Simulation summary

Crystal; Space group; Theory; Average volume per atom [Å³ per atom]; measured
K2Cu2(SO4)3; P212121; r2SCAN+U; 14.2; volume = 14.09 Å³/atom (293 K, diffraction)
barium silver bismuth oxide Ba4AgBi3O12; #229; DFT (r2SCAN); 15.8; -
C12H13ClN2O3; #4; r2SCAN+rVV10; 9.7; -
rubidium sodium mercury fluoride RbNaHgF6; #149; DFT (r2SCAN); 19.4; -
calcium indium gallium oxide Ca2InGaO5; #36; DFT (r2SCAN); 12.9; -
HI8; P-1; r2SCAN+rVV10; 38.7; -
LiEu2Al(CN2)4; C2/c; DFT (r2SCAN); 13.9; -
Y-Pd-Sn compound YPd2Sn; #225; DFT (r2SCAN); 19.2; volume = 18.96 Å³/atom (diffraction)
barium lanthanum tantalum oxide Ba4LaTa10O30; #44; DFT (r2SCAN); 13.8; -
LaCa3P2N; #71; DFT (r2SCAN); 23.9; -
lanthanum platinum copper silicide La3Pt2Cu2Si4; #71; DFT (r2SCAN); 19.9; -
francium manganese indium fluoride FrMnInF6; #74; r2SCAN+U; 18.4; -
Li-Zr-Pt compound LiZrPt; #63; DFT (r2SCAN); 17.3; -
yttrium plutonium oxide YPu4O10; #87; DFT (r2SCAN); 12.8; -
olivine Fe2SiS4; -; DFT (r2SCAN); 18.2; volume = 18.54 Å³/atom (diffraction)
Ba6PS4; #63; r2SCAN+rVV10; 34.5; -
Sr(IO3)2·H2O; #15; DFT (r2SCAN); 13.9; volume = 13.86 Å³/atom (diffraction)
Y-Zn-Sn compound Y2Zn6Sn3; #189; DFT (r2SCAN); 20.5; -
Zr6AsSe2; #58; DFT (r2SCAN); 20.3; -
C4H8O2; P-1; r2SCAN+rVV10; 8.2; volume = 9.04 Å³/atom (100 K, diffraction)
potassium gold thorium selenide K2Au2ThSe4; #12; r2SCAN+rVV10; 26.7; -
Ni-Ir-Au compound NiIrAu; #129; DFT (r2SCAN); 14.2; -
TlLi2IO6; #146; DFT (r2SCAN); 11.1; -
La-In compound LaIn; #63; DFT (r2SCAN); 33.3; -